r2SCAN meta-GGA gives Mg3ZnO4 (space group Cmmm) an average Mg vibrational frequency ωav of 345 cm^-1, an average Zn vibrational frequency ωav of 182 cm^-1 and an average O vibrational frequency ωav of 431 cm^-1.
r²SCAN+U predicts that trirutile nickel tantalate has an average Ni vibrational frequency ωav of 210 cm^-1, an average Ta vibrational frequency ωav of 166 cm^-1 and an average O vibrational frequency ωav of 460 cm^-1.
r²SCAN and HSE06 gives Y3MnAlS7 (space group P63) (remark: signs depend on the cell's orientation) a piezoelectric matrix element d14 (strain-charge form) of 1.0 pC/N, a piezoelectric matrix element d15 (strain-charge form) of -0.1 pC/N, a piezoelectric matrix element d31 (strain-charge form) of 2.9 pC/N and a piezoelectric matrix element d33 (strain-charge form) of -13.5 pC/N.
r2SCAN meta-GGA gives Ca₅P₈ (space group C2/m) an average Ca vibrational frequency ωav of 174 cm^-1 and an average P vibrational frequency ωav of 274 cm^-1.
HSE06 hybrid DFT predicts that VO2 (space group I4/m) has a high-frequency dielectric constant ε∞ of 5.25, a refraction index of 2.29, a double refraction of 0.091, a sub-gap reflectivity R of 0.154 and a clamped-ion polarisability of 5.05 Å³ per formula unit. When VO2 (P21/c) is measured, the electronic permittivity is 12 (295 K, infrared micro-transmission) and the refractive index is 2.76 (at 3400 nm).
r²SCAN + spin-orbit coupling gives CdSiAsP (space group Cc) an intrinsic thermopower at 900 K with a scattering rate proportional to the density of states of -479 uV/K.
r2SCAN meta-GGA predicts that MnInCr₄S₈ (space group F4̄3m) (remark: without LO-TO splitting) has a highest-frequency Γ mode without LO–TO splitting of 369 cm^-1.
r²SCAN+rVV10 and r²SCAN gives KAl₂(PO₄)₂F·4H₂O (space group Pba2) a second-order elastic constant C44 of 32.1 GPa, a second-order elastic constant C55 of 34.2 GPa and a second-order elastic constant C66 of 56.5 GPa.
r2SCAN meta-GGA gives Ba₄ZrO₆ (space group R3̄c) (T = 300 K) a κL ∥ a (within one 100 nm grain) of 1.4 W/(m·K), a lattice thermal conductivity along the b axis within a single 100 nm grain of 1.4 W/(m·K) and an intragrain lattice thermal conductivity along c for a grain size of 100 nm of 2.3 W/(m·K).
r²SCAN and HSE06 predicts that lithium ozonide (space group Imm2) has an ε(0) of 8.
r2SCAN meta-GGA predicts that La2P3N7 (space group C2/c) has a computed electronic band gap of 3.2 eV.
r2SCAN meta-GGA gives Ho3CuGeS7 (space group P63) a maximum thickness-shear-mode (TSM) coupling coefficient k² of 27.3 %, a maximum e31,f of a clamped film of 1.80 C/m2 and a highest piezoelectric harvester figure of merit of 17.1 GPa.
r2SCAN meta-GGA predicts that the Se 3d core level of PbSe2 (space group I4/mcm) (reference: 2H-NbSe2, in space group 194) has a binding energy relative to the Fermi level of 54.24 eV, a core-electron binding energy shift (ΔCEBE) of 1.14 eV, an initial-state BE shift of 0.94 eV and a screening contribution to the core-level shift of 0.21 eV.
r2SCAN meta-GGA gives ErB₂C₂ (space group P4/mbm) a ΔEf of -0.5 eV/atom.
r2SCAN meta-GGA predicts that LaZnSn (space group P6₃/mmc) has an a-axis plasma energy of 1.7 eV and a plasma energy along the c axis of 1.2 eV.
r2SCAN meta-GGA predicts that Li₂CeN₂ (space group P3̄m1) has a highest LO frequency of the IR-active modes of 637 cm^-1.
r2SCAN meta-GGA predicts that Sr6Bi2O11 (space group P1) (remark: signs depend on the cell's orientation) has a piezoelectric constant e11 of 0.00 C/m2, a piezoelectric constant e12 of -0.02 C/m2, a piezoelectric constant e13 of 0.01 C/m2, a piezoelectric constant e14 of -0.08 C/m2, a piezoelectric constant e15 of 0.00 C/m2 and a piezoelectric constant e16 of -0.09 C/m2.
r²SCAN + spin-orbit coupling gives electrons as charge carriers in Al₂SiO₅ (space group Pnnm) a maximum PF/τ at 300 K of 2.8 ×10¹⁰ W/(m K² s), a maximum PF/τ at 600 K of 7.9 ×10¹⁰ W/(m K² s) and a maximum PF/τ at 900 K of 14 ×10¹⁰ W/(m K² s).
r²SCAN+rVV10 gives CuGaI₄ (space group I4̄) a ΔEf of -0.5 eV/atom.
r2SCAN meta-GGA predicts that α-molybdenum disilicide (T = 600 K) has a size of cubic forces relative to harmonic forces in per cent for classical thermal motion of 16, a four-phonon percentage of the total scattering rate of heat-carrying phonons of 15 and a coherences' conductivity κC as a percentage of total lattice thermal conductivity of 1.
r²SCAN + spin-orbit coupling predicts that holes in the valence band of SrYCuTeS₂ (space group Cmcm) (remark: The undoped crystal's own electrons and holes change the coefficient by 10 μV/K or more up to 10¹⁸ per cm³ at 900 K, and the second set's often at heavier doping and lower temperature too. Those values hang on the gap, and on giving electrons and holes the same relaxation time. r2SCAN usually makes a gap too narrow. HSE06 gives these bands a gap of 1.42 eV) has a S (900 K, doping 1e+18 cm⁻³) of 523 uV/K, a S (900 K, doping 1e+19 cm⁻³) of 432 uV/K, a S (900 K, doping 1e+20 cm⁻³) of 236 uV/K and a S (900 K, doping 1e+21 cm⁻³) of 72 uV/K.
r²SCAN + spin-orbit coupling gives neodymium ditelluride (space group P4/nmm) (remark: The undoped crystal's own electrons and holes change the coefficient by 10 μV/K or more up to 10²⁰ per cm³ at 300 K, up to 10²¹ at 600 K and up to 10²¹ at 900 K, and the second set's often at heavier doping and lower temperature too. Those values, of which some even have their sign reversed, hang on the overlap, and on giving electrons and holes the same relaxation time. r2SCAN can close a real gap) a Seebeck coefficient S of the undoped material at 300 K of 0 uV/K, a Seebeck coefficient S of the undoped material at 600 K of 1 uV/K and a Seebeck coefficient S of the undoped material at 900 K of 1 uV/K.
r2SCAN meta-GGA predicts that BaCaFeN₂ (space group C2/m) (T = 300 K) has a κL ∥ a (within one 100 nm grain) of 4.3 W/(m·K), a lattice thermal conductivity along the b axis within a single 100 nm grain of 3.4 W/(m·K) and an intragrain lattice thermal conductivity along c for a grain size of 100 nm of 3.2 W/(m·K).
r2SCAN meta-GGA predicts that Be₂(BO₃)F (space group R3̄c) (T = 600 K) has a frequency at 50% cumulative lattice thermal conductivity of 241 cm^-1 and a frequency at 90% cumulative lattice thermal conductivity of 599 cm^-1.